First-principles data

optB86b-vdW predicts that Ga1 Si1 Ti1 [Cmcm, No. 63] (at 12 GPa) has a density of electronic states g(E) within roughly 0.2 eV on either side of the Fermi level of 0.477 states/eV per atom.
PET-OMat-S (machine-learned potential) predicts that HfVZn [P4/nmm] has a lowest ω_opt(Γ) (< 0 if imaginary) of 78.60 cm^-1.
HSE06 hybrid DFT gives Ag2 Ge2 La1 Sr1 [P-3m1, No. 164] (remark: doubtful: it relaxed to a cell whose proportions differ from the given one's by over 8%) a density of electronic states g(E) within roughly 0.2 eV on either side of the Fermi level of 0.489 states/eV per atom, a G_VRH of 32.35 GPa, a VRH-averaged elastic modulus E of 81.28 GPa, a single-crystal elastic constant C11 of 122.7 GPa, a single-crystal elastic constant C12 of 32.66 GPa and a single-crystal elastic constant C13 of 38.60 GPa.
DFT (PBEsol) gives Hf2Cr3Mn [R-3m] (+3.6% uniaxial strain along [11-20]) a density of electronic states g(E) within roughly 0.2 eV on either side of the Fermi level of 0.698 states/eV per atom, an E_strained − E_unstrained of 11.59 meV per atom and a uniaxial normal stress (compression negative) of 7.294 GPa.
HSE06 hybrid DFT gives L10 MnPd [P4/mmm] (+1% biaxial strain in the (001) plane) a net spin moment of 0.00 Bohr magnetons per atom.
r2SCAN meta-GGA predicts that NbGe [P63/mmc] (on the lattice of HfGe) has a (ρλ)_ab of 9.662 10⁻¹⁶ Ω m² and a ρλ along the c-axis of 6.233 10⁻¹⁶ Ω m².
DFT (PBEsol) predicts that Bi1 La1 O2 Se1 [P21/m, No. 11] (+1.5% uniaxial strain along [001]) has a volume per atom of 20.8 A^3/atom.
EAM (force field) gives WMo2 [P-1] (-1.5% biaxial strain in the (010) plane) a volume per atom of 15.5 A^3/atom.
DFT (PBEsol) predicts that La2RhCuC [P4/mmm] has a volume per atom of 21.0 A^3/atom.
DFT (PBEsol) predicts that Lu4 O1 [Pm-3m, No. 221] has a lowest ω_opt(Γ) (< 0 if imaginary) of 110.5 cm^-1, a λ_e-ph of 0.660 and an electronic mean free path ℓ at 300 K of 2.196 nm.
WC gives Mo1 N4 Nb1 Zr2 [Pmm2, No. 25] a density of electronic states g(E) within roughly 0.2 eV on either side of the Fermi level of 0.449 states/eV per atom.
r2SCAN meta-GGA predicts that MgHgTe2 [P3m1] (on the lattice of CdHgTe2) has a ⟨d_NN⟩ of 2.836 Å and a Mg-site bond length averaged over the 4 nearest neighbours of 2.825 Å.
SG4 gives Cs1 I5 In4 [I4/m, No. 87] an effective mass of electrons of 0.47 mₑ.
optB88-vdW predicts that ordered Ba0.8Ca0.2Se [R-3m, No. 166] has a lowest ω_opt(Γ) (< 0 if imaginary) of 41.68 cm^-1.
HSE06 hybrid DFT predicts that scheelite CaWO4 (remark: without LO-TO splitting) has a highest Γ-point phonon frequency of 949 cm^-1. When CaWO4 (I41/a) is measured, the highest zone-centre phonon is 911 cm⁻¹ (room-temperature Raman scattering).
MS0 gives Ba1 Cu4 Mg4 Sr1 [Cmmm, No. 65] a heat of formation of -0.05 eV/atom.